CuIn<sub>4</sub>Ni in P4/mmm, tetragonal by LAK → density of states N(E) averaged over approximately E<sub>F</sub> ± 0.2 eV 0.365 states/eV per atom
fcc Au, uniaxially strained by +3% along [110] by r²SCAN → resistivity ρ at 300 K 3.0 μΩ-cm [measured: unstrained Au (fcc, Fm-3m): resistivity = 2.35 μΩ cm (293 K)]
Cd<sub>2</sub>STe<sub>4</sub>Zn<sub>3</sub> in R3m, rhombohedral by LDA → formation energy -0.29 eV/atom
HgPb<sub>4</sub>STe<sub>4</sub> in R3m, rhombohedral by PET-OMAD-S (machine-learned potential) → formation energy -0.32 eV/atom
Au<sub>3</sub>N in Pm-3m, cubic by LDA (remark: doubtful: the gap is so narrow that the bands may be inverted) → hole effective mass m<sub>h</sub>* harmonically averaged over directions 0.126 m_0
BaCuLa<sub>2</sub> in P4mm, tetragonal by AM05 → density of states N(E) averaged over approximately E<sub>F</sub> ± 0.2 eV 1.231 states/eV per atom, mean carrier speed at the Fermi energy 2.946 10⁵ m/s
CaGaN in P4/nmm by MS-B86bl → volume per atom 16.5 Å³/atom [measured: volume = 16.05 Å³/atom (diffraction)]
MgIn2Te4 in I4/m by mBEEF → volume per atom 37.2 Å³/atom
Ga2AlAsSb2 in P3m1 by PET-OMat-S (machine-learned potential) → lowest zone-centre optic mode frequency (negative when imaginary) 41.81 cm-1
CaLa<sub>2</sub>Mg in P4mm, tetragonal by r²SCAN → calculated density 4.026 g/cm3, average nearest-neighbor distance 3.522 Å, a-axis length 3.758 Å, lattice constant c 9.994 Å, ⟨d<sub>NN</sub>⟩ (Mg site, 8-fold coordination) 3.474 Å
In<sub>3</sub>N<sub>4</sub>Ti in Pm, monoclinic by LDA → volume per atom 14.5 Å³/atom
CdMgS<sub>3</sub>Sn in P3m1, trigonal by r²SCAN+D3(BJ) → conduction-band effective mass 0.29 m_0
CaIn<sub>3</sub>Zn in I4mm, tetragonal by BEEF-vdW → formation energy -0.20 eV/atom
As<sub>2</sub>B<sub>3</sub>N in P3m1, trigonal by r²SCAN (remark: doubtful: it includes the strain energy of another functional's geometry) → formation energy 0.10 eV/atom
Mo<sub>4</sub>TaTi in Cmmm, orthorhombic by r²SCAN → a-axis length 4.468 Å, unit cell dimension b 9.629 Å, lattice constant c 4.464 Å, calculated density 10.59 g/cm3, average nearest-neighbor distance 2.714 Å
Ni3SnN in Pm-3m, +1.5% biaxial strain in the (111) plane by MACE-MPA-0 (machine-learned potential) → volume per atom 12.0 Å³/atom